DFT results

In the lab, In (I4/mmm) shows a work function of 4.12 eV.
Task: estimate the BLYP result for a (110)-oriented surface of fcc In (6.8 Å thick film).
Answer: work function 3.3 eV